Within GLLB-SC, sinoite (disilicon dinitride oxide) (uniaxial strain ε = -0.5% along [001]) is found to have a calculated bandgap of 7.92 eV. Within r²SCAN, K6ZnSe4 (P63mc) (-1.5% biaxial strain in the (0001) plane) is found to have an effective mass of electrons of 0.32 mₑ. Within PBE+U, monoclinic CuMnO2 (C2/m) (applied [001]–[010] shear of +5.4%) (remark: not the ground state) is found to have a largest atomic spin magnetic moment of 3.820 μ_B. In experiments on unstrained CuMnO2 (C2/m), the ordered moment is 3.03 μB (for Mn, 4 K, neutron powder diffraction). Within GW (G₀W₀@PBE), CuAu-ordered GaP0.5As0.5 ((100) in-plane biaxial strain of +2%, no out-of-plane cell relaxation) is found to have a calculated bandgap of 1.10 eV. Experimentally, unstrained GaP0.5As0.5 (alloy, F-43m) has a band gap of 2.0 eV (300 K). Within DFT-LDA, trigonal Ga2CS (P3m1) is found to have an elastic modulus C13 of 33.06 GPa, an elastic modulus C33 of 178.9 GPa, an elastic modulus C44 of 37.32 GPa, a Poisson's ratio (Voigt–Reuss–Hill average) of 0.247, a polycrystalline longitudinal sound velocity of 6.047 km/s and a S-wave velocity of the polycrystalline material of 3.504 km/s. orthorhombic TiTaSiGe (Pmm2) was studied in RPBE (remark: doubtful: it includes the strain energy of another functional's geometry), where its E_f equals -0.28 eV/atom. hexagonal Pt2Sn3 (P63/mmc) was studied in PET-OMat-S (machine-learned potential), where its elastic modulus C44 equals 26.49 GPa, its Poisson's ratio (Voigt–Reuss–Hill average) equals 0.381, its polycrystalline longitudinal sound velocity equals 3.530 km/s, its S-wave velocity of the polycrystalline material equals 1.547 km/s and its elastic Debye temperature θ_D equals 184.7 K. BaZnVO4 (I4mm) was studied in GGA-PBEsol, where its calculated bandgap equals 0.00 eV. A sheet of GaS was studied in GGA-PBE, where its valence band maximum below the vacuum level equals 6.22 eV. CsCl-type ruthenium monosilicide (applied [001]–[110] shear of +3.6%) was studied in r²SCAN (remark: doubtful), where its DOS near E_F (about ±0.2 eV) equals 0.097 states/eV per atom. Within GGA-PBE, rocksalt gallium nitride (Fm-3m) is found to have an atomic volume of 9.8 Å³/atom. Measurements on GaN (P63mc) find a volume of 11.52 Å³/atom (diffraction). orthorhombic HMnO2 (Pnma) (initial structure Pmc2_1) was studied in GGA-PBEsol (remark: not the ground state), where its net magnetic moment μ equals 1.00 μ_B/atom. monoclinic HfGe2Si3N8 (C2) (ε_biax = -2% in the (001) plane) was studied in rSCAN, where its calculated lowest direct band-gap energy E_dir equals 2.388 eV. BN (F-43m) was studied in MS2, where its atomic volume equals 5.8 Å³/atom. Measurements on it find a volume of 5.91 Å³/atom (diffraction). Within GGA-PBEsol, MoCrC2 (P63/mmc) (-0.5% biaxial strain in the (0001) plane) (remark: doubtful: the average over energy may be far from the value at the Fermi level itself, and can even change the other way) is found to have a DOS near E_F (about ±0.2 eV) of 0.310 states/eV per atom. monoclinic ordered Sn0.75Ge0.25 (C2/m) (+1.5% [100] uniaxial strain, lateral dimensions fixed) was studied in SevenNet-0 (machine-learned potential) (remark: doubtful: it relaxed to a cell whose proportions differ from the given one's by over 8%), where its E_strain equals 1.643 meV per atom and its longitudinal stress in uniaxial tension (+) or compression (−) equals 1.270 GPa. rhombohedral ScBi2AlO6 (R3) was studied in SevenNet-0 (machine-learned potential), where its atomic volume equals 12.7 Å³/atom. SnPbSi (P3m1) was studied in GGA-PBEsol, where its density equals 7.399 g/cm^3, its mean nearest-neighbour (NN) spacing equals 2.717 Å, its lattice constant a equals 3.444 Å, its unit cell dimension c equals 30.93 Å and its ⟨d⟩ from the Pb site to its 4 NNs equals 3.305 Å. trigonal YGaAl2N4 (P3m1) (in the InGaAl2N4 lattice) was studied in HSE, where its calculated bandgap equals 3.32 eV. LaScAl2O6 (R32) was studied in GGA-PBEsol, where its effective mass of electrons equals 2.09 mₑ. monoclinic Sb2RuAlO6 (C2/m) (pressurized to 3 GPa) was studied in GGA-PBEsol, where its lattice constant a equals 5.738 Å, its b-axis lattice constant equals 5.283 Å, its unit cell dimension c equals 7.538 Å, its density equals 6.805 g/cm^3, its mean nearest-neighbour (NN) spacing equals 1.931 Å and its minimum distance from Al to its nearest neighbors equals 1.819 Å. Within GGA-PBE, monoclinic Cu2Ni3Sn2 (Cm) is found to have a minimum distance from Sn to its nearest neighbors of 2.533 Å and a longest Sn–X distance (X = first-shell neighbor) of 3.134 Å. trigonal YAl5N6 (P3m1) (ε_biax = +1.5% in the (11-20) plane) was studied in PET-OMat-S+D3(BJ) (machine-learned potential), where its atomic volume equals 11.7 Å³/atom. Within SevenNet-0 (machine-learned potential), monoclinic barium dititanate (BaTi2O5) (C2/m) (ε_biax = +3% in the (001) plane) is found to have an atomic volume of 13.4 Å³/atom. Experimentally, unstrained BaTi2O5 (C2/m) has a volume of 12.68 Å³/atom (diffraction).